DFT results

Hg$_{3}$S$_{2}$Se in Immm, fixed Cd$_{3}$S$_{2}$Se cell
functional: vdW-DF3-opt2
mean density of states in a window of roughly ±0.2 eV centred on E$_{F}$: 0.463 states/eV per atom

GeSi$_{7}$W$_{4}$ in Pmm2
functional: PBEsol
electron-phonon resistivity at 300 K: 12.7 μΩ cm

AlCu in I4$_{1}$/amd
functional: PBEsol
electron-phonon resistivity at 300 K: 6.7 μΩ cm
expt.: AlCu (C2/m): resistivity = 8.7 μΩ cm (295 K)

Al$_{2}$As$_{3}$Ga$_{2}$N in Pmm2
functional: PBEsol
formation energy from the elements: -0.32 eV atom⁻¹

HfIr$_{6}$Sc$_{4}$Ti in C2/m
functional: PBEsol
bulk modulus B$_{0}$: 195 GPa

In$_{3}$LiSc$_{3}$Si$_{2}$ in P-62m
functional: BEEF-vdW
formation energy from the elements: -0.37 eV atom⁻¹

SSr$_{3}$Te$_{2}$ in I4/mmm
functional: PET-MAD-S 1.6 (machine-learned potential)
volume: 34.2 Å^3/atom

SSc$_{2}$ in P4/nmm, biaxially strained by +1.5% in the (100) plane
functional: HISS
volume: 20.6 Å^3/atom

RhSbO4 in Cmmm
functional: MS-PBEl
computed electronic band gap: 0.00 eV

NbPt$_{2}$Zn in P4/mmm
functional: PBEsol
Θ$_{D}$ (elastic): 265.9 K

MnTa$_{2}$O$_{6}$ (manganese(II) tantalate) in C2/m
functional: PBEsol
min. optical phonon freq. at Γ (imag. as negative): -82.60 cm^-1

CaMgScIn in F-43m
functional: PET-OMAD-S (machine-learned potential)
aggregate compressional wave velocity V$_{P}$: 4.556 km s⁻¹
polycrystalline transverse sound velocity: 2.577 km s⁻¹
Θ$_{D}$ (elastic): 293.6 K

Al$_{2}$Cr$_{7}$ in P-3m1
functional: HSE03
computed electronic band gap: 0.00 eV

AgO$_{6}$P$_{3}$ in P2/m
functional: r²SCAN
remark: without LO-TO splitting
ω$_{max}$(Γ): 878 cm^-1

Ca$_{3}$F$_{8}$Pb in Pm-3m
functional: r²SCAN
min. optical phonon freq. at Γ (imag. as negative): 106.0 cm^-1
⟨ε$_{∞}$⟩: 2.453
n$_{avg}$ (long-wavelength limit, mean over directions): 1.566
birefringence (n$_{e}$ − n$_{o}$): 0.000

Mo$_{2}$V$_{3}$ in R-3m
functional: mBEEF
formation energy from the elements: -0.14 eV atom⁻¹

CdMgSe$_{2}$TeZn in C2
functional: r²SCAN
mean interatomic distance between selenium and its 4 nearest neighbouring atoms: 2.572 Å
mean interatomic distance between tellurium and its 4 nearest neighbouring atoms: 2.748 Å

HfTiSi2S8 in I-4m2, -2.25% uniaxial strain along [100], other dimensions held
functional: r²SCAN
min. optical phonon freq. at Γ (imag. as negative): -61.20 cm^-1
⟨ε$_{∞}$⟩: 9.629
n$_{avg}$ (long-wavelength limit, mean over directions): 3.103

GaHf$_{2}$N in R3m, external pressure of 5 GPa
functional: r²SCAN
electron-phonon resistivity at 300 K: 21.7 μΩ cm

Bi$_{2}$O$_{2}$Se (bismuth oxyselenide) in I4/mmm, external pressure of 10 GPa
functional: PBEsol
Hill shear modulus: 55.91 GPa
Young's modulus E in the Hill approximation: 147.4 GPa
C$_{11}$: 215.8 GPa
C$_{12}$: 126.2 GPa
C$_{13}$: 87.06 GPa
expt.: Bi2O2Se (I4/mmm) at ambient pressure: Young's modulus = 59.9 GPa

InN$_{7}$Sc$_{6}$ in Immm
functional: HISS
min. optical phonon freq. at Γ (imag. as negative): 112.0 cm^-1

Mo$_{3}$N$_{4}$Ta in P-3m1
functional: LDA
mean density of states in a window of roughly ±0.2 eV centred on E$_{F}$: 0.356 states/eV per atom

AlAuLa in C2/m
functional: PBEsol
computed electronic band gap: 0.00 eV

As$_{6}$Ga$_{8}$PSb in R3m
functional: PBEsol
formation energy from the elements: -0.28 eV atom⁻¹